DFT results

Formula & Space group & System & measured & Functional & Remark & Static dielectric constant \\
\hline
Rb2GaScO4 & P2/m & on the lattice of K2GaScO4 & - & r2SCAN+D3(BJ) & - & 12.7 \\
AuKC$_2$ & P4$_2$/mmc & (001) in-plane biaxial strain of +2.4% & - & PBEsol & - & 10.2 \\
ordered Cs$_{0.5}$K$_{0.5}$AsO$_2$ & C2 & - & - & PBEsol & - & 27.6 \\
Hf$_2$BiNaO$_6$ & R3 & +3% [11$\bar{2}$0] uniaxial strain, lateral dimensions fixed & - & r²SCAN & - & 36.5 \\
ZnCu$_2$SiS$_2$Te$_2$ & C2 & - & - & PBEsol & doubtful & 12.8 \\
orthorhombic LaYO3 & Pnma & - & LaYO3 (Pnma): static permittivity 29 (film, La2O3 and Y2O3 combined 1:1) & PBEsol & - & 42.3 \\
ZnHfN2 & I-42d & +0.8% biaxial strain in the (001) plane & - & r²SCAN & - & 11.4 \\
MgLi$_2$I$_4$ & Cmmm & - & - & r2SCAN+D3(BJ) & - & 10.5 \\
Cu$_2$LuLaO$_2$S$_2$ & P4mm & - & - & PBEsol & - & 22.2 \\
ordered Ga$_{0.5}$Al$_{0.5}$Sb & Pmm2 & - & - & PBEsol & doubtful: two programs disagree under PBEsol & 16.1 \\
Sc$_4$S$_7$O & Cm & - & - & r²SCAN & - & 15.4 \\
PbSnSi$_2$O$_8$ & Cmm2 & - & - & PBEsol & doubtful & 19.5 \\
Zn$_2$KBO$_3$Br$_2$ & R32 & - & - & PBEsol & - & 5.2 \\
Au2Al2SSe3 & C2 & - & - & SOGGA11 & doubtful: it relaxed to a cell whose proportions differ from the given one's by over 8% & 7.8 \\
AlIn$_2$P$_2$As & I$\bar{4}$m2 & - & - & SG4 & doubtful & 14.0 \\
ZnCd$_2$BeS$_4$ & R3m & -2.4% axial strain in the [11$\bar{2}$0] direction & - & r²SCAN & - & 9.4 \\
Ge$_2$N$_2$O & Cmc2$_1$ & +2% axial strain in the [010] direction & - & r²SCAN & - & 7.1 \\
InAl$_4$CuO$_8$ & R3m & - & - & r2SCAN+D3(BJ) & doubtful & 9.4 \\
Zr4Rh4As3P & P-43m & - & - & PBEsol & - & 22.5 \\
HgMg4Se4Te & Imm2 & - & - & PBEsol & doubtful & 9.7 \\
SiO$_2$ (silicon(IV) oxide) & P2$_1$/c & biaxially strained by -2.4% in the (001) plane, cell otherwise fixed & unstrained SiO2 (amorphous): static permittivity 3.9 (298 K) & PBEsol & - & 4.1 \\
Li4OBrI & I4mm & - & - & PBEsol & - & 11.6 \\
ordered Mg$_{0.25}$Hg$_{0.25}$Zn$_{0.5}$Se & I$\bar{4}$2m & - & - & PBEsol & doubtful & 11.7 \\
In$_3$AlGeO$_8$ & Cm & - & - & PBEsol & - & 13.3 \\
Cs2LiTlCl6 & Fm-3m & - & - & r2SCAN+D3(BJ)-ATM & - & 12.5 \\
TiRb$_2$Cl$_2$I$_4$ & C2/m & - & - & PBEsol & doubtful & 15.7 \\
AlGa$_2$BP$_4$ & Amm2 & -4.5% [010] uniaxial strain, lateral dimensions fixed & - & r²SCAN & doubtful & 10.8 \\
CuK$_4$CsO$_2$Se & P4/mmm & +1.5% [001] uniaxial strain, lateral dimensions fixed & - & r²SCAN & - & 8.5 \\
Y$_3$LaSe$_8$ & Cm & - & - & r²SCAN & - & 12.6 \\
Ba2AuP & Fm-3m & - & - & PBEsol & doubtful & 38.9 \\
BiSbO$_4$ (bismuth antimonate) & I4$_1$/a & - & BiSbO4 (C2/c): static permittivity 19.3 (powder, microwave dielectric measurement) & PBEsol & - & 34.8 \\
MgGa2SiO6 & R3 & - & - & r²SCAN & - & 11.8 \\